Computed values

Crystal, Space group, System, Method, Remark, Result, experiment
LaTiSc2O6, No. 146, -, r2SCAN+rVV10, -, density of states within about 0.2 eV of the Fermi level 0.595 states/eV per atom; spin polarisation near the Fermi level 100 %; largest spin moment on one atom 0.781 μB, -
C10H10Cl2HgN6O2, No. 2, external pressure of 6 GPa, PET-OMAD-S+D3(BJ) (machine-learned potential), without LO-TO splitting, highest zone-center phonon frequency 3269 cm-1, -
ZnRu2Nb, No. 225, -, r2SCAN+SOC, -, density of states within about 0.2 eV of the Fermi level 0.829 states/eV per atom, -
CaAuF5, P-1, -, GGA-PBEsol, doubtful, hole mass (harmonic mean over directions) 4.673 m_e; Poisson's ratio (Hill average) 0.237, -
Ta2MnPt9, P4/mmm, on the lattice of Zr2MnPt9, r2SCAN meta-GGA, -, elastic constant C13 167.6 GPa; elastic constant C33 323.4 GPa; elastic constant C44 118.0 GPa; largest spin moment on one atom 4.434 μB; Poisson's ratio (Hill average) 0.299; longitudinal speed of sound in a polycrystal 4.372 km/s, -
Ni4PdMn3, No. 25, -, r2SCAN meta-GGA, not the ground state, net magnetic moment 1.84 μB/atom, -
Ni3Pt5Fe2, No. 12, -, GGA-PBEsol, -, lattice constant a 8.416 Å; lattice constant b 3.665 Å; lattice constant c 8.495 Å; density 16.01 g/cm³; mean distance to the nearest neighbour 2.590 Å; β of the conventional cell 90.40 °, -
alpha-GeSe, Pnma, at 2 GPa, HSE06 hybrid DFT, -, calculated band gap 1.22 eV, GeSe (Pnma) at ambient pressure: band gap = 1.2 eV (optical)